## Sb<sub>2</sub>O<sub>2</sub>S (P2<sub>1</sub>/m)
r2SCAN+D3(BJ) results
formation energy: -0.96 eV per atom

## Ba<sub>4</sub>SSe<sub>3</sub> (R-3m)
SevenNet-l3i5 (machine-learned potential) results
bulk modulus: 35 GPa

## Heusler SnRu<sub>2</sub>Zr, +1% biaxial strain in the (001) plane, other dimensions held
rev-vdW-DF2 results
remark: without LO-TO splitting
highest zone-center phonon frequency: 198 cm⁻¹

## PdNiTcSe<sub>6</sub> (P312)
PBEsol+SOC results
remark: doubtful: a missing or small moment may come from starting with too little spin, or none
net magnetic moment: 0.01 μB per atom

## SnAuNi (I4/mmm), +1.5% uniaxial strain along [100]
GGA-PBEsol results
computed band gap: 0.00 eV

## Al<sub>2</sub>Nb<sub>2</sub>Ti (P4/mbm), on the lattice of TiMo2Al2
AM05 results
density of states within about 0.2 eV of the Fermi level: 0.729 states/eV per atom

## D022 niobium trialuminide (I4/mmm), -1.5% uniaxial strain along [100], other dimensions held
HSE results
lowest optical phonon at the zone centre (negative if imaginary): 180.7 cm⁻¹

## HfLi<sub>2</sub>I<sub>6</sub> (R-3)
r²SCAN results
computed band gap: 2.45 eV

## GaAl3AsSb3 (Amm2)
HSE results
formation energy: -0.31 eV per atom

## ScLa<sub>3</sub>O<sub>6</sub> (R-3)
LDA results
remark: doubtful: it includes the strain energy of another functional's geometry
formation energy: -3.74 eV per atom

## AgY<sub>3</sub>Mg<sub>3</sub>Si<sub>2</sub> (P-62m)
r²SCAN results
volume: 21.9 Å³ per atom

## chalcopyrite zinc tin nitride
r²SCAN results
volume: 13.5 Å³ per atom

## Zn4S2SeTe (P-4m2)
DD-r2SCANH+SOC results
computed smallest direct gap: 2.320 eV

## Tl2SBr5Cl (I4mm)
LC-ωPBE results
shear modulus (Hill average): 8.37 GPa
Young's modulus (Hill average): 21.06 GPa
highest zone-centre vibration of the computed cell: 304.8 cm⁻¹
Poisson's ratio (Hill average): 0.259
longitudinal speed of sound in a polycrystal: 2.177 km/s
transverse speed of sound in a polycrystal: 1.243 km/s

## InGaB2P3Sb (Cm)
r2SCAN+SOC results
remark: doubtful: it includes the strain energy of another functional's geometry
formation energy: -0.05 eV per atom

## BaPbSe2 (P4/mmm)
LDA results
mean electron effective mass: 0.14 electron masses

## V<sub>2</sub>TiCaO<sub>8</sub> (I-4m2)
r²SCAN results
density: 3.720 g/cm³
mean distance to the nearest neighbour: 1.784 Å
lattice constant a: 6.866 Å
lattice constant c: 6.018 Å
mean distance from the Ti site to its 8 nearest neighbours: 2.144 Å

## aluminum nitride (AlN) (Fm-3m), +1.6% uniaxial strain along [111]
WC results
computed band gap: 4.39 eV
experiment: unstrained AlN (P63mc): band gap = 6.02 eV (298 K, direct)

## RuGe2Al6 (P-62m)
r²SCAN results
formation energy: -0.18 eV per atom

## InAgAuPd (P4<sub>2</sub>/mmc)
r2SCAN+SOC results
density of states within about 0.2 eV of the Fermi level: 0.345 states/eV per atom

## YIn<sub>2</sub>Si<sub>2</sub> (I4/mmm), on the lattice of Mg2YSi2
r²SCAN results
density of states within about 0.2 eV of the Fermi level: 0.511 states/eV per atom
Drude plasma energy (mean over directions): 6.985 eV
Drude plasma energy (in the basal plane): 5.834 eV
Drude plasma energy (along c): 8.849 eV
resistivity times mean free path, ρλ (mean over directions): 9.253 10⁻¹⁶ Ω m²
resistivity times mean free path, ρλ (in the basal plane): 13.03 10⁻¹⁶ Ω m²

## Ga<sub>2</sub>La<sub>3</sub> (I4/mmm), on the lattice of La3Cd2
r2SCAN+SOC results
computed band gap: 0.00 eV

## In<sub>3</sub>ZnBa (I4mm)
PET-OMat-S (machine-learned potential) results
lowest optical phonon at the zone centre (negative if imaginary): 44.64 cm⁻¹

## 2H-SiC (P63mc), +1.5% biaxial strain in the (11-20) plane
r²SCAN results
remark: without LO-TO splitting
highest zone-center phonon frequency: 817 cm⁻¹
experiment: unstrained SiC (3-layer polytype, F-43m): highest zone-centre phonon = 795 cm⁻¹ (Raman)

## LuKO<sub>2</sub> (R-3m)
PBEsol+D4 results
computed smallest direct gap: 3.758 eV

## Ge<sub>3</sub>Ga<sub>3</sub>Sb<sub>3</sub>SeS<sub>2</sub> (P31m), -1% uniaxial strain along [11-20]
MACE-MPA-0+D3(BJ) (machine-learned potential) results
lowest optical phonon at the zone centre (negative if imaginary): 31.71 cm⁻¹

## Au<sub>4</sub>Pd<sub>2</sub>La (I4/mmm)
PET-MAD-S 1.6 (machine-learned potential) results
volume: 19.2 Å³ per atom

## Mg2CdZnO4 (Cm)
EV93 results
computed smallest direct gap: 1.885 eV

## Si2N2O (Cmc21)
GGA-PBEsol results
static dielectric constant: 6.3
experiment: static permittivity = 6.1 (orthorhombic, ceramic, sintered with Li2O additive)

## Rb3TaSeTe3 (R3m)
PET-OMat-S (machine-learned potential) results
lowest optical phonon at the zone centre (negative if imaginary): 31.33 cm⁻¹

## LaAg2Ga2 (I4/mmm)
SevenNet-l3i5 (machine-learned potential) results
remark: doubtful: it relaxed to a cell whose proportions differ from the given one's by over 8%
lowest optical phonon at the zone centre (negative if imaginary): 68.43 cm⁻¹

## ZnBa<sub>3</sub>O (Pm-3m)
r²SCAN results
density of states within about 0.2 eV of the Fermi level: 0.940 states/eV per atom
Drude plasma energy (mean over directions): 3.538 eV
resistivity times mean free path, ρλ (mean over directions): 18.12 10⁻¹⁶ Ω m²